First-principles data

We ran PBEsol+DMFT on Sr2PtCo3 in R-3m, No. 166 and found that its maximum long-time d-shell magnetic moment in the paramagnetic phase is 1.170 μB, its highest instantaneous on-site magnetic moment of the d electrons is 1.667 μB and its quasiparticle mass enhancement 1/Z is 3.879.
When Ca2SrWO6 in C2/m, No. 12 is calculated with DFT (PBEsol), the ΔE_f is -2.79 eV per atom.
When MgCd2STe2 in C2, No. 5 is calculated with r2SCAN meta-GGA (remark: doubtful), the polycrystalline shear wave velocity is 1.816 km/s and the Debye temperature from elastic constants is 200.4 K.
When Ba3Sc4O9 in R-3, No. 148 is calculated with evGW@r2SCAN, the calculated bandgap energy is 5.57 eV.
When rock-salt BaO in Fm-3m (-1.2% biaxial strain in the (001) plane) is calculated with HSE06 hybrid DFT, the calculated minimum direct band gap is 3.167 eV. Measurements on unstrained BaO (NaCl type, Fm-3m) find a smallest direct gap of 3.98 eV (single crystal, 2 K, direct gap at X point).
We ran vdW-DF2 on GeO2 in I-4, No. 82 and found that its ΔE_f is -1.64 eV per atom. In experiments on GeO2 (phase not stated), the formation enthalpy is -580 kJ/mol (298 K).
We ran r2SCAN meta-GGA on TaSbO5 in P4/n (remark: without LO-TO splitting) and found that its ω_max(Γ) is 913 1/cm.
We ran r2SCAN meta-GGA on wurtzite MgTe in P6_3mc, No. 186 (at 1 GPa) and found that its volume per atom is 32.9 Å³/atom. In the lab, MgTe (P63mc) at ambient pressure shows a volume of 32.42 Å³/atom (diffraction).